{"formula": "La4ScTe5", "sg": "R-3m", "xc": "r2SCAN+rVV10", "elongation of the equilibrium crystal habit": 1.03, "degree of flatness of the equilibrium particle shape": 1, "fraction of the Wulff shape covered by the predominant {hkl} family [%]": 94, "Wulff-shape surface energy Σγ_hkl A_hkl/ΣA_hkl [J/m^2]": 0.61, "ΔEf (5 nm particle) [eV atom⁻¹]": -1.539, "sphericity of the Wulff shape": 0.82}
{"formula": "K2HfSe3", "sg": "C2/m", "xc": "r2SCAN+rVV10", "modulus of rigidity (G) [GPa]": 24, "modulus of elasticity [GPa]": 59}
{"formula": "SrAl3", "sg": "P63/mmc", "case": "N interstitial defect (N_i)", "xc": "r2SCAN meta-GGA", "remark": "in a cell of 24 atoms", "E_bind (single N interstitial) [eV]": 1.63, "volume change on inserting one N atom [Å^3]": 1.1}
{"formula": "vanadium antimonate", "sg": "I41md", "case": "neutral O vacancy (Vac_O), O-rich", "xc": "r2SCAN meta-GGA", "formation enthalpy [eV]": 3.76}
{"formula": "PrNi5B2", "sg": "Immm", "case": "(103) surface", "xc": "r2SCAN meta-GGA", "r2SCAN energy change on adsorption of CH4 without dissociation [eV]": -0.26}
{"formula": "Ag4Bi2O5", "sg": "Pnna", "xc": "r2SCAN+rVV10", "cell volume per atom [Å³ per atom]": 16.0, "experiment": "volume = 16.22 Å³/atom (diffraction)"}
{"formula": "InS", "sg": "Pnnm", "case": "Ca on In's site", "xc": "the study of a defect (r2SCAN, against HSE06's band edges)", "E_f(defect) at EF = (EV + EC)/2 for the most favorable chemical potentials [eV]": 2.28}
{"formula": "BeAl2GeN4", "sg": "I-42m", "xc": "r2SCAN meta-GGA", "bulk modulus [GPa]": 206}
{"formula": "Mg3PdCu", "sg": "Cmcm", "xc": "r2SCAN+rVV10", "elongation of the equilibrium crystal habit": 1, "degree of flatness of the equilibrium particle shape": 1.41, "fraction of the Wulff shape covered by the predominant {hkl} family [%]": 31, "Wulff-shape surface energy Σγ_hkl A_hkl/ΣA_hkl [J/m^2]": 1.138, "ΔEf (5 nm particle) [eV atom⁻¹]": -0.152, "sphericity of the Wulff shape": 0.92}
{"formula": "Ni6SiB2", "sg": "Immm", "case": "interstitial H", "xc": "r2SCAN meta-GGA", "E_bind (single H interstitial) [eV]": -0.20, "volume change on inserting one H atom [Å^3]": 2.0, "net cell magnetic moment change ΔM for one added H atom [μ_B]": 0.00}
{"formula": "CaGaGe", "sg": "P63/mmc", "xc": "r2SCAN meta-GGA", "mass density [g/cc]": 4.56, "ΔE vs. competing phases [meV/atom]": -23, "cohesive energy (E_coh) [eV atom⁻¹]": 3.56, "DOS at the Fermi level [per eV per atom]": 0.24}
{"formula": "ordered W0.8Mo0.2", "sg": "I4/m", "case": "(110) surface", "xc": "r2SCAN meta-GGA", "surface energy [J/m^2]": 3.83}
{"formula": "Ni47Cu16Sn", "sg": "I4/mmm", "xc": "r2SCAN meta-GGA", "mass density [g/cc]": 9.33, "ΔE vs. competing phases [meV/atom]": 63, "cohesive energy (E_coh) [eV atom⁻¹]": 4.39, "DOS at the Fermi level [per eV per atom]": 0.77}
{"formula": "Ca3Rh2P2", "sg": "Pbcm", "xc": "r2SCAN meta-GGA", "magnetization M [μ_B/atom]": 0.00}
{"formula": "Sr2PbO4-type cadmium orthostannate", "case": "neutral O vacancy (V_O), O-rich", "xc": "r2SCAN meta-GGA", "formation enthalpy [eV]": 3.18}
{"formula": "SbAsSe3", "sg": "P21/c", "xc": "HSE06+D3", "formation energy per atom [eV atom⁻¹]": -0.18}
{"formula": "trilithium niobate", "sg": "I-43m", "case": "(100) surface", "xc": "HSE06, as a correction to r2SCAN", "electron affinity (EA) from the HSE06 hybrid functional [eV]": 1.68, "IP (HSE06, most stable facet) [eV]": 7.33}
{"formula": "HfZr", "sg": "P-6m2", "case": "(11-22) surface", "xc": "r2SCAN meta-GGA", "work function Φ [eV]": 3.60}
{"formula": "MnRh2O4", "sg": "Fd-3m", "xc": "r2SCAN+rVV10", "magnetization M [μ_B/atom]": 0.00}
{"formula": "Cu2MoO4", "sg": "Fddd", "xc": "r2SCANh", "calculated smallest direct gap [eV]": 2.36, "calculated Eg (with SOC) [eV]": 2.33, "mass density [g/cc]": 4.63, "ΔE vs. competing phases [meV/atom]": 55}
{"formula": "tetraphosphorus hexasulfide", "sg": "P21/m", "xc": "r2SCAN+rVV10", "cell volume per atom [Å³ per atom]": 23.5}
{"formula": "SmBiTe3", "sg": "R3m", "xc": "HSE06+D3", "mass density [g/cc]": 7.53, "ΔE vs. competing phases [meV/atom]": 71}
{"formula": "K2Ag4S3", "sg": "C2/m", "xc": "r2SCAN+rVV10", "bulk modulus [GPa]": 42}
{"formula": "Li2Sc3Pt3", "sg": "P63/mcm", "case": "(10-10) surface", "xc": "r2SCAN meta-GGA", "work function Φ [eV]": 3.97}